First-principles data

* ordered W0.5Mo0.5S0.5Te1.5 in P3m1, No. 156: HSEsol calculated VBM–CBM gap 0.9 eV
* TiSn3Se8 in P-3m1, No. 164, +1% strain applied along the [1-100] axis: MACE-MPA-0+D3(BJ) (machine-learned potential) E_strained − E_unstrained 0.656 meV atom⁻¹, tension-positive uniaxial stress 0.843 GPa
* Mn3AlC in Pm-3m, No. 221, at a pressure of 5 GPa: r2SCAN (remark: doubtful) average volume per atom 12 A^3/atom
* Ni2GeSi in P21: LDA density of states N(E) averaged over approximately E_F ± 0.2 eV 0.387 states/eV per atom
* MgTa2O6 in P42/mnm: HSE06@PBE calculated direct gap E_g,dir 4.705 eV; vs experiment: optical gap 4.28 eV (at an unstated temperature, from the absorption edge in transmission, on a single crystal)
* ordered CdS0.6Se0.4 in R3m, No. 160, ε_biax = -1% in the (0001) plane: Stillinger-Weber (force field) (remark: without LO-TO splitting) highest-frequency Γ mode without LO–TO splitting 375 cm^-1
* SrN2 in I4/mmm: LDA lowest Γ-point phonon frequency excluding acoustic modes (imaginary reported as negative) 259.5 cm^-1
* SnSi5C3Ge3 in P3m1, No. 156: PBE (remark: doubtful: it includes the strain energy of another functional's geometry) heat of formation 0.2 eV per atom